With HSE, we obtain for Pd substituting for Li in ferroelectric LiNbO3 (R3c) (1 in 14) (remark: doubtful) a calculated largest E$_{g}$ near the Fermi energy of 2.116 eV. When undoped LiNbO3 (R3c) is measured, the band gap is 3.76 eV (powder, diffuse reflectance). Calculations on substitutional antimony on the calcium site in LiCa$_{4}$B$_{3}$N$_{6}$ (Im$\bar{3}$m, no. 229) (x_Sb = 12.5%) with HSE (remark: doubtful: the moment doesn't fit the electron count, so bands are partly filled on this k-mesh) yield a calculated largest E$_{g}$ near the Fermi energy of 2.772 eV, a calculated highest occupied to lowest unoccupied eigenvalue gap of 0.000 eV, a total spin magnetic moment of the cell of 0.500 μB and a highest spin moment of any atom of 0.159 μB. With DD-r2SCANH, we obtain for substitutional gold on the aluminum site in 2H delafossite CuAlO$_{2}$ (substitution level 1/8) (remark: doubtful: the run may have ended in a false, metastable or unconverged electronic or spin state) a calculated largest E$_{g}$ near the Fermi energy of 1.386 eV, a calculated highest occupied to lowest unoccupied eigenvalue gap of 0.000 eV, a total spin magnetic moment of the cell of 0.222 μB and a highest spin moment of any atom of 0.144 μB. Calculations on substitutional rubidium on the francium site in FrScSe$_{2}$ (P6$_{3}$/mmc, no. 194) (substitution level 1/8) with HISS yield a calculated largest E$_{g}$ near the Fermi energy of 2.631 eV and a calculated highest occupied to lowest unoccupied eigenvalue gap of 2.631 eV. With rVV10, we obtain for PtS$_{4}$F (P$\bar{1}$, no. 2) a calculated largest E$_{g}$ near the Fermi energy of 1.414 eV and a calculated highest occupied to lowest unoccupied eigenvalue gap of 1.414 eV. Calculations on a neutral phosphorus vacancy (next to 2 Al and 2 In) in ordered In$_{0.2}$Al$_{0.8}$P$_{0.4}$As$_{0.6}$ (Cm, no. 8) (30-atom simulation cell) with r²SCAN yield a calculated largest E$_{g}$ near the Fermi energy of 1.186 eV and a calculated highest occupied to lowest unoccupied eigenvalue gap of 0.000 eV. Calculations on BaSc$_{2}$HfO$_{6}$ (Pmc2$_{1}$, no. 26) with HSE yield a calculated largest E$_{g}$ near the Fermi energy of 5.207 eV and a calculated highest occupied to lowest unoccupied eigenvalue gap of 5.207 eV. Calculations on Ta substituting for In (site 1 of 2) in bixbyite In2O3 (Ia-3) (1 in 16) with HSE yield a calculated largest E$_{g}$ near the Fermi energy of 2.317 eV and a calculated highest occupied to lowest unoccupied eigenvalue gap of 0.000 eV. Experimentally, undoped In2O3 (cubic bixbyite, Ia-3) has a band gap of 2.9 eV. With HSE, we obtain for a neutral Ge-on-I antisite (next to 1 Ge and 2 Sr) in a sheet of SrGe2I6 (27-atom cell) (remark: doubtful) a calculated largest E$_{g}$ near the Fermi energy of 1.405 eV. With HSE, we obtain for GaAl$_{5}$Sb$_{6}$ (R3, no. 146) a calculated largest E$_{g}$ near the Fermi energy of 1.373 eV and a calculated highest occupied to lowest unoccupied eigenvalue gap of 1.373 eV. Calculations on a neutral nitrogen vacancy (site 3 of 6) in ordered In$_{0.125}$Ga$_{0.25}$Al$_{0.625}$N (Pmm2, no. 25) (32-atom simulation cell) with HSE yield a calculated largest E$_{g}$ near the Fermi energy of 2.345 eV and a calculated highest occupied to lowest unoccupied eigenvalue gap of 0.000 eV. Calculations on ordered Mg$_{0.25}$Cd$_{0.25}$Zn$_{0.5}$Te (Pm, no. 6) with DD-r2SCANH yield a calculated largest E$_{g}$ near the Fermi energy of 2.395 eV and a calculated highest occupied to lowest unoccupied eigenvalue gap of 2.395 eV. With HSE03, we obtain for substitutional cobalt on the manganese site in Rb$_{2}$MnSe$_{2}$ (Ibam, no. 72) (substitution level 1/6) (remark: not the ground state) a calculated largest E$_{g}$ near the Fermi energy of 2.419 eV, a calculated highest occupied to lowest unoccupied eigenvalue gap of 2.419 eV, a total spin magnetic moment of the cell of 28 μB and a highest spin moment of any atom of 4.461 μB. With r²SCAN, we obtain for substitutional manganese on the magnesium site in MgAl$_{2}$O$_{4}$ (I4$_{1}$/amd, no. 141) (substitution level 1/4) a calculated largest E$_{g}$ near the Fermi energy of 3.579 eV and a calculated highest occupied to lowest unoccupied eigenvalue gap of 3.579 eV. Calculations on substitutional lithium on the vanadium site in wolframite-type InVO$_{4}$ (substitution level 1/4) with r2SCAN+rVV10 yield a calculated largest E$_{g}$ near the Fermi energy of 0.752 eV and a calculated highest occupied to lowest unoccupied eigenvalue gap of 0.000 eV. With r2SCAN0, we obtain for substitutional silicon on the phosphorus site in Na$_{3}$InP$_{2}$O$_{8}$ (C2/m, no. 12) (substitution level 1/8) (remark: doubtful) a calculated largest E$_{g}$ near the Fermi energy of 3.557 eV.